First-principles data

Formula & Space group & Theory & Result & experiment \\
\hline
cesium vanadium fluoride CsVF$_{3}$ & R$\bar{3}$m, no. 166 & r²SCAN+U & largest atomic magnetic moment 2.31 μ_B; μ_0M_s 0.00 T; lowest energy among non-FM spin configurations, referenced to FM -54 meV per magnetic atom & - \\
cesium indium selenide CsInSe$_{2}$ & I$\bar{4}$2d, no. 122 & r²SCANh & calculated minimum direct energy gap 2.40 eV; mass density 4.65 g/cm³ & - \\
Ca5As2Te & I4/mcm & PBE & mean atomic volume 28.8 A^3/atom & - \\
yttrium scandium nickel telluride Y$_{3}$Sc$_{3}$NiTe$_{2}$ & P$\bar{6}$2m, no. 189 & PBE & mean atomic volume 24.3 A^3/atom & - \\
cobalt chloride CoCl$_{2}$ & Pnnm, no. 58 & r²SCAN+rVV10 & mean atomic volume 19.4 A^3/atom & CoCl2 (R-3m): volume = 21.09 Å³/atom (diffraction) \\
BaCuVSe4 & I-4 & DD-r²SCANH with spin-orbit coupling & lowest direct band-to-band transition energy minus band gap in DD-r2SCANH 0.19 eV & - \\
K2MnPdF6 & I4/mmm & r²SCAN+U & mass density 3.90 g/cm³; energy relative to the most stable decomposition products 52 meV atom⁻¹ & - \\
intermetallic Zr$_{5}$Al$_{4}$ & P6$_{3}$/mcm, no. 193 & r2SCAN & ΔE$_{f}$ -0.46 eV per atom & formation enthalpy = -468 kJ/mol, or -0.5389 eV/atom (Knudsen effusion) \\